HSE run on trirutile-type MgBi₂O₆ finished: calculated widest gap near the Fermi level = 1.214 eV, calculated gap between filled and empty levels = 1.214 eV [measured: optical gap = 1.8 eV (at an unstated temperature, on a degenerate n-type polycrystal)]
B3PW91 run on Ba₂Cu₃VS₆ [No. 15] finished: calculated widest gap near the Fermi level = 1.945 eV, calculated gap between filled and empty levels = 1.945 eV
HSE run on B3P2Sb [P3m1], neutral B vacancy (site 5 of 6), 48-atom cell (remark: doubtful: a hybrid seldom loses a moment, so this one has probably kept a false state from its start) finished: calculated widest gap near the Fermi level = 0.414 eV, calculated gap between filled and empty levels = 0.000 eV, net spin moment of the cell = 0.000 μB, largest spin moment on one atom = 0.000 μB
GGA-PBEsol run on sulvanite-type copper tantalum telluride finished: calculated widest gap near the Fermi level = 1.045 eV, calculated gap between filled and empty levels = 1.045 eV
HSE run on Zn4SSe2Te [I-4], neutral Zn-on-S antisite, 32-atom cell (remark: doubtful: a hybrid seldom loses a moment, so this one has probably kept a false state from its start) finished: calculated widest gap near the Fermi level = 1.480 eV, calculated gap between filled and empty levels = 0.000 eV, net spin moment of the cell = 0.000 μB, largest spin moment on one atom = 0.000 μB
DFT-LDA run on SnGe₄Se₃Te₂ [No. 8] finished: calculated widest gap near the Fermi level = 0.320 eV, calculated gap between filled and empty levels = 0.320 eV
HSE run on Ga₃AlSb₄ [No. 115], In on the Ga site (site 1 of 2), on 1 of 12 sublattice sites finished: calculated widest gap near the Fermi level = 0.951 eV, calculated gap between filled and empty levels = 0.951 eV
HSE run on Sn₂TiO₄ [No. 135], Rh on the Ti site, on 1 of 4 sublattice sites finished: calculated widest gap near the Fermi level = 1.487 eV, calculated gap between filled and empty levels = 0.000 eV [measured: Sn2TiO4 (P42/mbc): optical gap = 1.5 eV (roughly, the onset of the photovoltage, at an unstated temperature, by surface photovoltage spectroscopy, on a powder)]